Simulation summary

Compound & Space group & Case & measured & Theory & Remark & Calculated band gap E_g [eV] \\
\hline
YIn2AlN4 & No. 139 & - & - & DFT-PBEsol & - & 0.29 \\
NiAs-type titanium(II) telluride & - & at 1.5 GPa & - & N12 & - & 0.00 \\
Sc6Co3AsP2 & No. 5 & at 5 GPa & - & DFT-HSE06 & - & 0.00 \\
ScBN2 & No. 11 & - & - & HSE06+D3(BJ) & - & 0.00 \\
Sc3In2N5 & No. 71 & (100) plane strained biaxially by +1.5% & - & HSEsol & - & 1.95 \\
SrCa3MgIn3 & R-3m & R-3m order with 25% unlike pairs & - & HSE03 & - & 0.00 \\
Rh5Pt & No. 123 & in the unit cell of Rh5Co & - & DFT-PBEsol & - & 0.00 \\
In4PAsSb2 & No. 42 & - & - & DFT-PBEsol & - & 0.00 \\
Ru6CoAu & Pm-3 & on the lattice of Ru6CoCu & - & PBEsol+DMFT & - & 0.00 \\
Sr2MgSe3 & P-3m1 & on the lattice of Sr2MgS3 & - & DD-PBE0 & - & 2.79 \\
LuTiTaO6 & P-31c & - & - & MN15 & - & 6.85 \\
Ti4CrMoCo2 & No. 123 & - & - & DFT-r2SCAN & - & 0.00 \\
Ti2ZrMoSe8 & No. 10 & - & - & HSEsol & - & 0.00 \\
Mo2CrTaN4 & No. 164 & in the unit cell of Mo2CrRuN4 & - & optB88-vdW & - & 0.00 \\
wurtzite mercury(II) sulfide & No. 186 & - & HgS (red HgS, P3121): band gap = 2.1 eV & HSE03 & - & 0.28 \\
La4AsSe7 & No. 115 & - & - & DFT-PBEsol & - & 0.00 \\
CoPt3 & Pm-3m & +2% biaxial strain in the (110) plane, other dimensions held & - & DFT-PBEsol & - & 0.00 \\
Pt3ZrO & No. 221 & - & - & vdW-DF2 & - & 0.00 \\
LiNbRhIn & No. 216 & in the unit cell of LiNbRhAl & - & rSCAN & - & 0.70 \\
W2Mo2Se3Te5 & No. 8 & at 8 GPa & - & DFT-HSE06 & - & 0.81 \\
Li3AgAl4O8 & No. 166 & - & - & DFT-r2SCAN & - & 4.24 \\
SnCd3STe3 & No. 156 & (11-20) plane strained biaxially by +0.8% & - & DFT-HSE06 & - & 0.46 \\
N (elemental nitrogen) & No. 167 & at 0.5 GPa & N2 (Pa-3): optical gap = 8.5 eV (film, 6 K, VUV absorption) & evGW0@r2SCAN & doubtful: the pseudopotential, basis or grid may have caused an error & 13.95 \\
Cs2LiLuI6 & Fm-3m & - & - & DFT-HSE06 & - & 4.35 \\